PBEsol predicts that Fe5Co2Pt2Ni (P4/mmm) (+2% uniaxial strain along [110]) has a volume of 12.0 Å³/atom. LDA predicts that tetragonal SrTiO3 (strontium titanium oxide) (P4/mbm) has a volume of 11.5 Å³/atom. In the lab, SrTiO3 (Pm-3m) shows a volume of 11.85 Å³/atom (diffraction). PBEsol gives Fe2Pt3Ni (P2/m) (+1.5% shear strain between [001] and [010]) a density of states within about 0.2 eV of the Fermi level of 0.969 states/eV per atom, a spin polarisation near the Fermi level of -54.57 % and a largest spin moment on one atom of 3.031 μB. PBE+D3(BJ) predicts that MgSn5O6 (P4mm) (+1.2% biaxial strain in the (001) plane) has a lattice constant a of 3.910 Å, a lattice constant c of 13.76 Å, a density of 5.635 g/cm³, a mean distance to the nearest neighbour of 2.190 Å, a shortest distance from Sn to its first shell of neighbours of 2.240 Å and a longest distance from Sn to its first shell of neighbours of 2.277 Å. PBEsol predicts that orthorhombic Ag1 Au1 Ni2 (Pmm2) (-3% strain along the [100] axis, no transverse cell relaxation) has a computed band gap of 0.00 eV. RPBE gives tetragonal Ge1 Hf2 (I4/mcm) (ε_biax = +2% in the (001) plane, all other strains zero) a density of states within about 0.2 eV of the Fermi level of 0.395 states/eV per atom. PBE predicts that orthorhombic Cu1 O2 Sr1 (Cmcm) (biaxial ε∥ = -1.5%, (001) plane) has a density of states within about 0.2 eV of the Fermi level of 0.174 states/eV per atom and an energy relative to the unstrained cell of 4.229 meV/atom. PBE predicts that orthorhombic LaF3 (lanthanum trifluoride) (Pnma) (uniaxial strain ∥ [100]: +1%) has a longest distance from La to its first shell of neighbours of 2.538 Å and a mean transverse strain of -0.417 %. PBEsol gives orthorhombic Be1 Mn1 V1 (Ama2) (biaxial ε∥ = +1%, (001) plane) a lattice constant a of 7.348 Å, a lattice constant b of 7.758 Å, a lattice constant c of 4.441 Å, a density of 6.029 g/cm³, a mean distance to the nearest neighbour of 2.319 Å and a shortest distance from Mn to its first shell of neighbours of 2.198 Å. PET-MAD-S 1.6 (machine-learned potential) predicts that GeSnO4 (P21/c) (+1.6% biaxial strain in the (001) plane, other dimensions held) (remark: without LO-TO splitting) has a top optical phonon of 763 cm-1. PET-MAD-S 1.6 (machine-learned potential) predicts that Ta5TiC6 (C2/m) (-1.5% biaxial strain in the (001) plane) has a volume of 10.8 Å³/atom. PBE gives hexagonal La4 Ni1 O1 S6 (P63mc) an energy of formation of -2.05 eV/atom. PBE predicts that orthorhombic Au1 Co1 V1 Y1 (Amm2) has an energy of formation of -0.05 eV/atom. r2SCAN gives hcp nickel (P63/mmc) a density of states within about 0.2 eV of the Fermi level of 1.593 states/eV per atom, a spin polarisation near the Fermi level of -82.16 %, a largest spin moment on one atom of 0.828 μB and an energy relative to the fcc structure of 46.38 meV/atom. In experiments on Ni (fcc, Fm-3m), the ordered moment is 0.6 μB (for Ni, 0 K, neutron diffraction). r2SCAN predicts that HgVF4 (I41md) has a net moment of 0.00 μB/atom. PBE predicts that Hf2Si3C5 (R3m) (remark: without LO-TO splitting) has a top optical phonon of 842 cm-1. vdW-DF-cx predicts that NaCd2 (Fd-3m) has a lowest optical phonon at the zone centre (negative if imaginary) of 48.85 cm⁻¹. r2SCAN predicts that orthorhombic As1 Mg1 Sc1 Ta1 (Pmmn) has a density of states within about 0.2 eV of the Fermi level of 0.609 states/eV per atom. PET-OMat-S (machine-learned potential) predicts that cubic Co1 Mo1 Si1 (F-43m) has a lowest optical phonon at the zone centre (negative if imaginary) of 257.1 cm⁻¹. rSCAN predicts that HfSnO4 (Cmmm) (+2% uniaxial strain along [010], other dimensions held) has a hole mass (harmonic mean over directions) of 1.768 m_e. GLLB-SC gives monoclinic ordered ZrSi0.5Ge1.5N4 (Cm) (remark: doubtful) a hole mass (harmonic mean over directions) of 0.616 m_e. MACE-MPA-0 (machine-learned potential) predicts that Fe2BSb (P21) has a lowest optical phonon at the zone centre (negative if imaginary) of 74.55 cm⁻¹. LAK predicts that cubic Ni1 W6 Zn1 (Pm-3) (constrained to the Ta6NiZn lattice) has a density of states within about 0.2 eV of the Fermi level of 0.828 states/eV per atom. PBEsol predicts that a free-standing 2D crystal of Cl4 Mn1 Ni1 has an ionization energy of 5.95 eV. LDA predicts that trigonal ordered PtS0.2SeTe0.8 (P3m1) (biaxial ε∥ = -2%, (0001) plane) has a density of states within about 0.4 eV of the Fermi level of 0.334 states/eV per atom. PBE+D3(BJ) gives zinc-blende boron monophosphide (F-43m) (uniaxial strain ∥ [111]: -1%) a static permittivity of 9.3. Measurements on unstrained BP (zincblende, F-43m) find a static permittivity of 11 (300 K). PBEsol predicts that tetragonal Ba2 O6 Sn1 Ti1 (P4/mmm) (under 2.5 GPa pressure) has a lattice constant a of 4.041 Å, a lattice constant c of 8.042 Å, a density of 6.792 g/cm³, a mean distance to the nearest neighbour of 2.151 Å, a shortest distance from Ti to its first shell of neighbours of 1.931 Å and a longest distance from Ti to its first shell of neighbours of 2.021 Å. rev-vdW-DF2 gives orthorhombic ordered ZnS0.5Se0.5 (Amm2) an energy of formation of -0.44 eV/atom. PET-OMat-S (machine-learned potential) gives trigonal Cr5 Fe1 Se3 Te3 (P3m1) (remark: without LO-TO splitting) a top optical phonon of 213 cm-1. rSCAN predicts that hexagonal ordered Hf0.5Zr0.5N (P-6m2) (biaxial ε∥ = -3%, (0001) plane) has a density of states within about 0.2 eV of the Fermi level of 0.281 states/eV per atom. SCAN gives orthorhombic Ag1 Al1 Ni1 Pt1 (Pmmm) (remark: doubtful: it includes the strain energy of another functional's geometry) an energy of formation of -0.48 eV/atom. PBE predicts that tetragonal Ag3 Cu3 N2 (P-4m2) (uniaxial strain ∥ [110]: +1.5%) has a hole mass (harmonic mean over directions) of 0.269 m_e, an energy relative to the unstrained cell of 0.516 meV/atom and a uniaxial stress, positive in tension of 0.681 GPa.